DFT results

- RbMnTe2 in I-4m2: PBEsol average volume per atom 33.0 Å^3/atom
- cubic BaZrO3, -2% (110) biaxial strain: vdW-DF-C09 average volume per atom 14.3 Å^3/atom; vs experiment: unstrained BaZrO3 (Pm-3m): volume 14.73 Å³/atom (diffraction)
- TiNi3Ge2 in P6_3/mmc, -1.6% [0001] uniaxial strain: PBEsol average volume per atom 12.3 Å^3/atom
- Sc8ZrN6 in R-3: MACE-MPA-0 (machine-learned potential) average volume per atom 14.3 Å^3/atom
- Ti3Mo2Cu in P4/mmm: PBEsol average volume per atom 14.9 Å^3/atom
- β-acetonitrile (C2H3N), +1.5% [010] uniaxial strain: r2SCAN+D3(BJ) average volume per atom 9.6 Å^3/atom; vs experiment: unstrained C2H3N (Cmc21): volume 10.74 Å³/atom (206 K, diffraction)
- BaSe2S in P-421m: PBEsol average volume per atom 26.4 Å^3/atom
- Ge6SSe3Te2 in P3m1, +2% biaxial strain in the (0001) plane: PET-MAD-S 1.6 (machine-learned potential) average volume per atom 24.9 Å^3/atom
- MgSnF6 in Fm-3m: MACE-MPA-0 (machine-learned potential) average volume per atom 16.1 Å^3/atom
- CSe2 in P4_2/mnm, at 0.5 GPa: PBEsol+D3(BJ) average volume per atom 24.5 Å^3/atom
- Hf3Mn2Ag in P4/mmm, at 10 GPa: LDA average volume per atom 15.2 Å^3/atom
- NbIr3 in P6_3/mmc: PBEsol average volume per atom 14.6 Å^3/atom; vs experiment: NbIr3 (Pm-3m): volume 14.72 Å³/atom (diffraction)